Computed values

With r²SCAN, we obtain for NbW₂Mo (Pm, monoclinic) (pressure: 6 GPa) a lattice constant a of 2.744 Å, a cell parameter along the b axis of 4.481 Å, a c-axis lattice parameter of 5.272 Å, a ρ_calc of 14.47 g/cm^3, an average nearest-neighbor distance ⟨dNN⟩ of 2.738 Å and a minimum first-shell distance around Mo of 2.737 Å.
With GGA-PBE, we obtain for ordered Ba₀.₅Sr₀.₅Fe₂Se₃ (Amm2, orthorhombic) (AFM stacking of FM (001) layers) a lattice constant a of 5.336 Å, a cell parameter along the b axis of 9.003 Å, a c-axis lattice parameter of 12.27 Å, a ρ_calc of 5.196 g/cm^3 and an average nearest-neighbor distance ⟨dNN⟩ of 2.577 Å.
With GGA-PBEsol, we obtain for WO3 (Pm-3m) a lattice constant a of 3.795 Å, a ρ_calc of 7.042 g/cm^3, an average nearest-neighbor distance ⟨dNN⟩ of 1.898 Å, a minimum first-shell distance around O of 1.898 Å and a maximum distance from O to its first-shell neighbors of 1.898 Å. In experiments on it, a = 3.772 Å (powder). In experiments on WO3 (monoclinic, P21/c), the density is 7.2 g/cm³.
Calculations on RuCoPdSi₆ (I4mm, tetragonal) (biaxially strained by +1.2% in the (110) plane) with GGA-PBE yield a lattice constant a of 3.828 Å, a c-axis lattice parameter of 18.19 Å, a ρ_calc of 5.423 g/cm^3, an average nearest-neighbor distance ⟨dNN⟩ of 2.388 Å, a minimum first-shell distance around Ru of 2.445 Å and a maximum distance from Ru to its first-shell neighbors of 2.480 Å.
With LDA, we obtain for NaBr₂F (P4/mmm, tetragonal) (pressure: 1 GPa) a lattice constant a of 3.433 Å, a c-axis lattice parameter of 7.158 Å, a ρ_calc of 3.972 g/cm^3, an average nearest-neighbor distance ⟨dNN⟩ of 2.376 Å, a minimum first-shell distance around Br of 2.331 Å and a maximum distance from Br to its first-shell neighbors of 2.414 Å.
Calculations on ordered Ta₀.₅Nb₀.₅P₂ (Cm, monoclinic) (+3.6% uniaxial deformation along [100]) with GGA-PBEsol yield a lattice constant a of 9.143 Å, a cell parameter along the b axis of 3.230 Å, a c-axis lattice parameter of 7.478 Å, a ρ_calc of 6.917 g/cm^3, an average nearest-neighbor distance ⟨dNN⟩ of 2.467 Å and a minimum first-shell distance around Nb of 2.554 Å.
Calculations on In₃GaAl₂N₆ (Cm, monoclinic) (biaxially strained by +2.4% in the (001) plane) with GGA-PBEsol yield a lattice constant a of 12.53 Å, a cell parameter along the b axis of 3.397 Å, a c-axis lattice parameter of 7.797 Å, a ρ_calc of 5.726 g/cm^3, an average nearest-neighbor distance ⟨dNN⟩ of 1.996 Å and a minimum first-shell distance around In of 2.102 Å.
With GGA-PBEsol, we obtain for ordered PbHf₀.₅Ti₀.₅O₃ (P4mm, tetragonal) (biaxially strained by +0.8% in the (110) plane) a lattice constant a of 5.638 Å, a c-axis lattice parameter of 4.221 Å, a ρ_calc of 9.118 g/cm^3, an average nearest-neighbor distance ⟨dNN⟩ of 2.044 Å, a minimum first-shell distance around Pb of 2.530 Å and a maximum distance from Pb to its first-shell neighbors of 2.869 Å.
With rev-vdW-DF2, we obtain for ClF₃ (chlorine trifluoride) (Cmc2₁, orthorhombic) (remark: doubtful) a lattice constant a of 5.382 Å and a cell parameter along the b axis of 7.304 Å.
With GGA-PBEsol, we obtain for La₂WO₆ (I4̄2m, tetragonal) (biaxially strained by -1% in the (001) plane) a lattice constant a of 4.213 Å, a c-axis lattice parameter of 16.39 Å, a ρ_calc of 6.366 g/cm^3, an average nearest-neighbor distance ⟨dNN⟩ of 2.059 Å, a minimum first-shell distance around W of 1.788 Å and a maximum distance from W to its first-shell neighbors of 1.788 Å.
With GGA-PBE, we obtain for Ga₃AlN₃P (P3m1, trigonal) (biaxially strained by +0.75% in the (0001) plane) a lattice constant a of 3.387 Å, a c-axis lattice parameter of 11.13 Å, a ρ_calc of 4.643 g/cm^3, an average nearest-neighbor distance ⟨dNN⟩ of 1.997 Å, a minimum first-shell distance around N of 1.896 Å and a maximum distance from N to its first-shell neighbors of 2.048 Å.
With PBE+U, we obtain for BaMnO3 (R3m) a lattice constant a of 5.727 Å and a c-axis lattice parameter of 21.32 Å.
With GGA-PBE, we obtain for ordered Hf₀.₄Ti₀.₆N (R3̄m, rhombohedral) a lattice constant a of 3.099 Å, a c-axis lattice parameter of 37.74 Å, a ρ_calc of 9.059 g/cm^3, an average nearest-neighbor distance ⟨dNN⟩ of 2.178 Å, a minimum first-shell distance around Ti of 2.151 Å and a maximum distance from Ti to its first-shell neighbors of 2.171 Å.
Calculations on ZrO₂ (zirconia) (P4₂/nmc, tetragonal) (biaxially strained by +1.5% in the (001) plane) with GGA-PBE yield a lattice constant a of 3.677 Å, a c-axis lattice parameter of 5.250 Å, a ρ_calc of 5.765 g/cm^3, an average nearest-neighbor distance ⟨dNN⟩ of 2.094 Å, a minimum first-shell distance around Zr of 2.094 Å and a maximum distance from Zr to its first-shell neighbors of 2.094 Å. Experiment gives unstrained ZrO2 (P42/nmc) a = 3.599, c = 5.159 Å (powder X-ray diffraction). Experiment gives unstrained ZrO2 (tetragonal, P42/nmc) a density of 6.09 g/cm³ (ceramic, Y2O3-stabilised).
With GGA-PBE, we obtain for ordered PbHf₀.₅Zr₀.₅O₃ (R3m, rhombohedral) a lattice constant a of 5.906 Å, a c-axis lattice parameter of 14.73 Å, a ρ_calc of 8.735 g/cm^3, an average nearest-neighbor distance ⟨dNN⟩ of 2.126 Å, a minimum first-shell distance around Zr of 2.049 Å and a maximum distance from Zr to its first-shell neighbors of 2.199 Å.
With r²SCAN, we obtain for Zr₂W₂C₃ (R3m, rhombohedral) (biaxially strained by +1% in the (0001) plane) a lattice constant a of 3.197 Å, a c-axis lattice parameter of 30.46 Å, a ρ_calc of 10.83 g/cm^3, an average nearest-neighbor distance ⟨dNN⟩ of 2.201 Å, a minimum first-shell distance around W of 2.115 Å and a maximum distance from W to its first-shell neighbors of 2.143 Å.